Calculated properties

With rev-vdW-DF2, we obtain for Mo3ReSe4Te4 (space group Pm) (+1% uniaxial strain along [010]) an atomic volume of 22.8 Å^3/atom.
Calculations on rhombohedral Pb4MgS2Se3 (space group #166) with AM05+U yield an atomic volume of 25.8 Å^3/atom.
Calculations on cubic Cs3SF (space group #221) with WC yield an atomic volume of 34.7 Å^3/atom.
Calculations on CaAuSb (space group P63mc) with r2SCAN yield an atomic volume of 25.3 Å^3/atom. Experiment gives CaAuSb (P63/mmc) a volume of 23.85 Å³/atom (diffraction).